{"compound": "BaMgCu", "space_group": "P-6m2", "method": "PET-OMAD-S (machine-learned potential)", "C44 [GPa]": 12.03, "Poisson's ratio from the Hill-averaged bulk and shear moduli": 0.380}
{"compound": "ordered Hg0.8Mg0.2S", "space_group": "R3m", "method": "DFT-PBEsol", "C44 [GPa]": 13.85, "Poisson's ratio from the Hill-averaged bulk and shear moduli": 0.377, "speed of sound (longitudinal, polycrystalline) [km/s]": 3.492, "speed of sound (shear waves, polycrystal) [km/s]": 1.552, "Debye characteristic temperature from elastic data [K]": 178.9}
{"compound": "YW2B6", "space_group": "P6/mmm", "method": "MACE-MPA-0 (machine-learned potential)", "C44 [GPa]": 152.1, "Poisson's ratio from the Hill-averaged bulk and shear moduli": 0.215, "speed of sound (longitudinal, polycrystalline) [km/s]": 6.722, "speed of sound (shear waves, polycrystal) [km/s]": 4.049, "Debye characteristic temperature from elastic data [K]": 628.3}
{"compound": "ordered Cd0.4Zn0.6S0.8Se0.2", "space_group": "I-4m2", "method": "MACE-MPA-0+D3(BJ) (machine-learned potential)", "C44 [GPa]": 16.98, "Poisson's ratio from the Hill-averaged bulk and shear moduli": 0.379, "speed of sound (longitudinal, polycrystalline) [km/s]": 4.384, "speed of sound (shear waves, polycrystal) [km/s]": 1.936, "Debye characteristic temperature from elastic data [K]": 231.5}
{"compound": "TiCo4Ge3", "space_group": "I4/mmm", "method": "DFT-r2SCAN", "remark": "doubtful", "C44 [GPa]": 34.75, "Poisson's ratio from the Hill-averaged bulk and shear moduli": 0.370, "speed of sound (longitudinal, polycrystalline) [km/s]": 5.446, "speed of sound (shear waves, polycrystal) [km/s]": 2.475, "Debye characteristic temperature from elastic data [K]": 360.9}
{"compound": "ordered Cd0.75Hg0.25S0.75Se0.25", "space_group": "R3m", "method": "PET-OMat-S (machine-learned potential)", "C44 [GPa]": 14.16, "Poisson's ratio from the Hill-averaged bulk and shear moduli": 0.351, "speed of sound (longitudinal, polycrystalline) [km/s]": 3.632, "speed of sound (shear waves, polycrystal) [km/s]": 1.739, "Debye characteristic temperature from elastic data [K]": 193.5}
{"compound": "Ca4N2BrI", "space_group": "R-3m", "method": "PET-MAD-S 1.6 (machine-learned potential)", "C44 [GPa]": 33.18, "Poisson's ratio from the Hill-averaged bulk and shear moduli": 0.214, "speed of sound (longitudinal, polycrystalline) [km/s]": 5.317, "speed of sound (shear waves, polycrystal) [km/s]": 3.207, "Debye characteristic temperature from elastic data [K]": 379.2}
{"compound": "RbBaHgSb", "space_group": "F-43m", "method": "vdW-DF3-opt2", "C44 [GPa]": 18.28, "Poisson's ratio from the Hill-averaged bulk and shear moduli": 0.241, "speed of sound (longitudinal, polycrystalline) [km/s]": 2.698, "speed of sound (shear waves, polycrystal) [km/s]": 1.576, "Debye characteristic temperature from elastic data [K]": 156.8}
{"compound": "PdSn2", "space_group": "Fm-3m", "method": "DFT-PBEsol", "C44 [GPa]": 21.08, "Poisson's ratio from the Hill-averaged bulk and shear moduli": 0.387, "speed of sound (longitudinal, polycrystalline) [km/s]": 3.806, "speed of sound (shear waves, polycrystal) [km/s]": 1.633, "Debye characteristic temperature from elastic data [K]": 195.1, "measured": "PdSn2 (tetragonal, I41/acd): Debye temperature = 172.2 K (calorimetric, low-temperature heat capacity)"}
{"compound": "ordered In0.25Ga0.75As0.5Sb0.5", "space_group": "R3m", "method": "PET-MAD-S 1.6 (machine-learned potential)", "C44 [GPa]": 27.73, "Poisson's ratio from the Hill-averaged bulk and shear moduli": 0.258, "Vickers hardness predicted by an empirical model [GPa]": 4.689, "speed of sound (longitudinal, polycrystalline) [km/s]": 4.173, "speed of sound (shear waves, polycrystal) [km/s]": 2.384, "Debye characteristic temperature from elastic data [K]": 262.1}
{"compound": "Mg3CuGa3Ge2", "space_group": "P-62m", "method": "MACE-MPA-0 (machine-learned potential)", "C44 [GPa]": 22.67, "Poisson's ratio from the Hill-averaged bulk and shear moduli": 0.354, "speed of sound (longitudinal, polycrystalline) [km/s]": 4.070, "speed of sound (shear waves, polycrystal) [km/s]": 1.936, "Debye characteristic temperature from elastic data [K]": 247.5}
{"compound": "RuPt2Au", "space_group": "P4/mmm", "method": "PET-OMAD-S (machine-learned potential)", "C44 [GPa]": 76.17, "Poisson's ratio from the Hill-averaged bulk and shear moduli": 0.344, "speed of sound (longitudinal, polycrystalline) [km/s]": 4.285, "speed of sound (shear waves, polycrystal) [km/s]": 2.089, "Debye characteristic temperature from elastic data [K]": 283.0}
{"compound": "BaZn3Al4", "space_group": "P4/mmm", "method": "PET-MAD-S 1.6 (machine-learned potential)", "C44 [GPa]": 49.98, "Poisson's ratio from the Hill-averaged bulk and shear moduli": 0.238, "speed of sound (longitudinal, polycrystalline) [km/s]": 4.968, "speed of sound (shear waves, polycrystal) [km/s]": 2.913, "Debye characteristic temperature from elastic data [K]": 353.6}
{"compound": "Cs2LiRhBr6", "space_group": "P-3m1", "method": "DFT-PBEsol", "C44 [GPa]": 2.58, "highest Γ-point phonon frequency of the simulation cell [cm^-1]": 289.5, "Poisson's ratio from the Hill-averaged bulk and shear moduli": 0.284, "speed of sound (longitudinal, polycrystalline) [km/s]": 2.029, "speed of sound (shear waves, polycrystal) [km/s]": 1.114, "Debye characteristic temperature from elastic data [K]": 118.4}
{"compound": "Sc2MoB6", "space_group": "P6/mmm", "method": "PET-OMAD-S (machine-learned potential)", "C44 [GPa]": 211.6, "Poisson's ratio from the Hill-averaged bulk and shear moduli": 0.139, "speed of sound (longitudinal, polycrystalline) [km/s]": 9.746, "speed of sound (shear waves, polycrystal) [km/s]": 6.311, "Debye characteristic temperature from elastic data [K]": 985.2}
{"compound": "RbNiBiF6", "space_group": "P3", "method": "CHGNet 0.3.0 (machine-learned potential)", "C44 [GPa]": 7.02, "Poisson's ratio from the Hill-averaged bulk and shear moduli": 0.244, "speed of sound (longitudinal, polycrystalline) [km/s]": 2.313, "speed of sound (shear waves, polycrystal) [km/s]": 1.346, "Debye characteristic temperature from elastic data [K]": 166.5}
{"compound": "Cs2PbCl2Br2", "space_group": "I4/mmm", "method": "SevenNet-0 (machine-learned potential)", "C44 [GPa]": 0.80, "Poisson's ratio from the Hill-averaged bulk and shear moduli": 0.387, "speed of sound (longitudinal, polycrystalline) [km/s]": 2.167, "speed of sound (shear waves, polycrystal) [km/s]": 0.929, "Debye characteristic temperature from elastic data [K]": 89.31}
{"compound": "Ta3TiRh4", "space_group": "I4/mmm", "method": "PET-OMat-S (machine-learned potential)", "C44 [GPa]": 85.02, "Poisson's ratio from the Hill-averaged bulk and shear moduli": 0.373, "speed of sound (longitudinal, polycrystalline) [km/s]": 4.748, "speed of sound (shear waves, polycrystal) [km/s]": 2.140, "Debye characteristic temperature from elastic data [K]": 286.8}
{"compound": "Au5Sn2", "space_group": "P4/mmm", "method": "MACE-MPA-0 (machine-learned potential)", "C44 [GPa]": 3.46, "Poisson's ratio from the Hill-averaged bulk and shear moduli": 0.479, "speed of sound (longitudinal, polycrystalline) [km/s]": 2.494, "speed of sound (shear waves, polycrystal) [km/s]": 0.502, "Debye characteristic temperature from elastic data [K]": 61.79}
{"compound": "MgMnPt4Au2N2", "space_group": "I4/mmm", "method": "DFT-PBEsol", "remark": "not the ground state", "C44 [GPa]": 45.90, "largest local spin magnetic moment μ_spin [μB]": 2.978}
{"compound": "ordered Sn0.25Si0.75", "space_group": "P-6m2", "method": "PET-OMAD-S (machine-learned potential)", "C44 [GPa]": 29.32, "Poisson's ratio from the Hill-averaged bulk and shear moduli": 0.283, "Vickers hardness predicted by an empirical model [GPa]": 5.380, "speed of sound (longitudinal, polycrystalline) [km/s]": 5.702, "speed of sound (shear waves, polycrystal) [km/s]": 3.135, "Debye characteristic temperature from elastic data [K]": 364.6}
{"compound": "Nb2NiAl8", "space_group": "P4/mmm", "method": "MACE-MPA-0 (machine-learned potential)", "C44 [GPa]": 80.92, "Poisson's ratio from the Hill-averaged bulk and shear moduli": 0.289, "speed of sound (longitudinal, polycrystalline) [km/s]": 6.876, "speed of sound (shear waves, polycrystal) [km/s]": 3.745, "Debye characteristic temperature from elastic data [K]": 499.8}
{"compound": "ordered In1.5Al0.5AsBi", "space_group": "P3m1", "method": "PET-OMat-S (machine-learned potential)", "C44 [GPa]": 15.46, "Poisson's ratio from the Hill-averaged bulk and shear moduli": 0.330, "speed of sound (longitudinal, polycrystalline) [km/s]": 3.128, "speed of sound (shear waves, polycrystal) [km/s]": 1.574, "Debye characteristic temperature from elastic data [K]": 163.8}
{"compound": "ordered Ga0.75Al0.25As0.75Sb0.25", "space_group": "R3m", "method": "PET-MAD-S 1.6 (machine-learned potential)", "C44 [GPa]": 32.83, "Poisson's ratio from the Hill-averaged bulk and shear moduli": 0.248, "Vickers hardness predicted by an empirical model [GPa]": 5.535, "speed of sound (longitudinal, polycrystalline) [km/s]": 4.689, "speed of sound (shear waves, polycrystal) [km/s]": 2.715, "Debye characteristic temperature from elastic data [K]": 309.6}